First-principles data

PBE run on Zn5HgTe6 (P3m1) finished: enthalpy of formation = -0.39 eV per atom
PET-OMat-S (machine-learned potential) run on La3FeAl2O9 (P4/mmm) finished: VRH shear modulus G = 114.4 GPa, E_VRH = 275.9 GPa, single-crystal elastic constant C11 = 285.8 GPa, single-crystal elastic constant C12 = 92.19 GPa, single-crystal elastic constant C13 = 88.16 GPa, single-crystal elastic constant C33 = 295.0 GPa
HSEsol run on ordered Sn0.5Ge0.5S2 (P-3m1) finished: calculated smallest direct gap = 1.764 eV
PBEsol run on GaY2N3 (P3m1) finished: ρ = 5.099 g/cm³, average nearest-neighbor distance = 2.098 angstrom, lattice parameter along the a axis = 3.536 angstrom, c-axis lattice parameter = 8.710 angstrom, ⟨dNN⟩ (Y site, 4-fold coordination) = 2.219 angstrom
r²SCAN run on AgAlS2 (P3m1), uniaxially strained by +1% along [1-100] finished: atomic volume = 18.4 Å^3/atom; vs experimental value: unstrained AgAlS2 (P3m1): volume = 18.14 Å³/atom (diffraction)
PBEsol run on ordered PbHf0.5Ti0.5O3 (P4mm) (remark: doubtful) finished: electron effective mass = 0.95 m_e
LDA run on ordered Sc0.25Ga0.25Al0.5N (P3m1) (remark: without LO-TO splitting) finished: top zone-centre optical mode = 786 cm^-1
r²SCAN run on Ge5SSeTe3 (Cm), +3% uniaxial strain along [010] finished: calculated smallest direct gap = 0.800 eV
PBE run on Nb3TaO8 (C222), +1.5% shear strain between [100] and [001] finished: calculated E_gap = 0.00 eV
MACE-MPA-0 (machine-learned potential) run on lacunar spinel Mo4AlS8 (F-43m), +1.5% (001) biaxial strain finished: atomic volume = 18.4 Å^3/atom; vs experimental value: unstrained Mo4AlS8 (F-43m): volume = 17.65 Å³/atom (diffraction)
PBE run on LiMnAs (P4/nmm) finished: atomic volume = 17.1 Å^3/atom
LDA run on ordered Ge0.125Si0.875C (P3m1) (remark: without LO-TO splitting) finished: top zone-centre optical mode = 941 cm^-1
r²SCAN run on ordered Hf0.25Zr0.25Ti0.5Se2 (Amm2) (remark: doubtful: it includes the strain energy of another functional's geometry) finished: enthalpy of formation = -1.05 eV per atom
PET-OMat-S (machine-learned potential) run on ZrSiO4 (P63mc) finished: atomic volume = 23.8 Å^3/atom; vs experimental value: ZrSiO4 (I41/amd): volume = 10.99 Å³/atom (diffraction)
r²SCAN run on ZrVN2 (R-3m) finished: atomic volume = 10.4 Å^3/atom
PBEsol run on ordered Mg0.5Zn0.5O (R3m), +0.8% (0001) biaxial strain finished: lattice parameter along the a axis = 3.257 angstrom, c-axis lattice parameter = 31.33 angstrom, ρ = 4.212 g/cm³, average nearest-neighbor distance = 1.977 angstrom, shortest bond length from Zn to its first coordination sphere = 1.976 angstrom, longest Zn–X distance (X = first-shell neighbor) = 1.989 angstrom
PET-OMat-S (machine-learned potential) run on ZrSiCSn (Pmm2) finished: enthalpy of formation = 0.33 eV per atom
PBEsol run on rock-salt NbC (Fm-3m), +1.6% biaxial strain in the (001) plane finished: softest optical mode frequency at q = 0 (negative if unstable) = 489.9 cm^-1
r²SCAN run on Rb2PbGeO4 (C2) finished: enthalpy of formation = -1.63 eV per atom
PBEsol run on YCl3 (P6_3/m), at a pressure of 3 GPa finished: atomic volume = 21.6 Å^3/atom; vs experimental value: YCl3 (C2/m) at ambient pressure: volume = 31.05 Å³/atom (diffraction)
PBE run on GdPd2P2 (I4/mmm), on the lattice of CaPd2P2 finished: magnetization M = 1.38 μB per atom
rev-vdW-DF2 run on Pb4SSe3 (Pmm2) finished: enthalpy of formation = -0.60 eV per atom
PBEsol run on ordered Cd0.75Zn0.25Se (Pm), at a pressure of 2 GPa (remark: without LO-TO splitting) finished: top zone-centre optical mode = 222 cm^-1
r²SCAN run on PbSi5Ge4C2 (Cm), +1.5% biaxial strain in the (001) plane finished: longest Pb–X distance (X = first-shell neighbor) = 2.668 angstrom, strain perpendicular to the (001) plane = -0.614 %
PBEsol run on ordered Ga0.25Al0.75P0.5As0.5 (R3m) finished: atomic volume = 21.6 Å^3/atom
PET-MAD-S 1.6 (machine-learned potential) run on CdZn2S3 (R3) finished: atomic volume = 21.4 Å^3/atom
PBEsol run on ordered Ge0.5Si2.5N4 (Pm), +2.25% shear, axes [010] and [001] finished: calculated E_gap = 3.99 eV
PBE run on Sb2Te3, isolated sheet finished: hole effective mass (harmonic mean over directions) = 0.739 m_e
PET-OMAD-S (machine-learned potential) run on Sr3P2As4I4 (P3m1) (remark: doubtful: it relaxed to a cell whose proportions differ from the given one's by over 8%; without LO-TO splitting) finished: top zone-centre optical mode = 375 cm^-1
r²SCAN run on bcc Ta finished: lattice parameter along the a axis = 3.308 angstrom, ρ = 16.60 g/cm³, average nearest-neighbor distance = 2.865 angstrom; vs experimental value: a = 3.3 Å (cubic), density = 16600 kg/m³ (at STP)
PBE+D3(BJ) run on ZrSe2 (P63/mmc) finished: relative total energy (Pca21 phase taken as zero) = 50.04 meV per atom
PET-MAD-S 1.6 (machine-learned potential) run on calcite-type GaBO3, +1% (10-10) biaxial strain finished: atomic volume = 8.7 Å^3/atom; vs experimental value: unstrained GaBO3 (R-3c): volume = 8.53 Å³/atom (100 K, diffraction)